Q: What does PBEsol ΔSCF, scaled to measurement give for Ca3Gd9Al13Si7O44N4 [C2]?
A: The lowest Ce³⁺ 4f–5d absorption energy is 2.02 eV and the emission energy E_em of the 5d → 4f transition of Ce³⁺ is 1.67 eV.

Task: estimate the r2SCAN meta-GGA result for MgAcSrAsO₆ [P4₂/mmc].
Answer: computed energy band gap 3.6 eV

Task: estimate the r2SCAN+U result for V₄Sc₁₁O₂₅ [P1] (remark: the magnetic order is undecided).
Answer: magnetic moment 0.1 μB/atom

Q: What does r2SCAN meta-GGA give for Pt₂Ca₉O₉ [I4/mmm] (remark: the magnetic order is undecided)?
A: The magnetic moment is 0.1 μB/atom.